DFT results

GGA-PBEsol gives K2PdF3Br in Amm2, no. 38 a cell volume per atom of 20 A^3/atom.
HSE predicts that Pd5Sn in C2/m, no. 12 (-3% biaxial strain in the (010) plane) has a cell volume per atom of 15 A^3/atom.
optB88-vdW predicts that double perovskite Sr2AlNbO6 has a cell volume per atom of 12 A^3/atom.
GGA-PBEsol gives Zr3RuZn2 in P4/mmm a cell volume per atom of 18 A^3/atom.
GGA-PBEsol gives Mg2ZrO4 in Pbam, no. 55 a cell volume per atom of 11 A^3/atom.
PET-OMat-S (machine-learned potential) predicts that CaRh2Zn2B in P4/mmm, no. 123 has a cell volume per atom of 16 A^3/atom.
r2SCAN+D3(BJ) predicts that CaBi2ZrO6 in R3, no. 146 (at 6 GPa) has a cell volume per atom of 14 A^3/atom.
HSE gives BaSrCuGa in R3m, no. 160 a cell volume per atom of 37 A^3/atom.
rev-vdW-DF2 gives LiO2Cl in Cmcm, no. 63 (at 1 GPa) a cell volume per atom of 14 A^3/atom. Experimentally, LiO2Cl (P42/ncm) at ambient pressure has a volume of 14.35 Å³/atom (293 K, diffraction).
GGA-PBEsol gives TaPd5 in Cmmm, no. 65 (+2.4% biaxial strain in the (010) plane) a cell volume per atom of 15 A^3/atom.
r²SCAN gives MgCd6O7 in Imm2, no. 44 a cell volume per atom of 16 A^3/atom.
PET-OMat-S (machine-learned potential) predicts that Nb3WMo6 in Amm2, no. 38 has a cell volume per atom of 16 A^3/atom.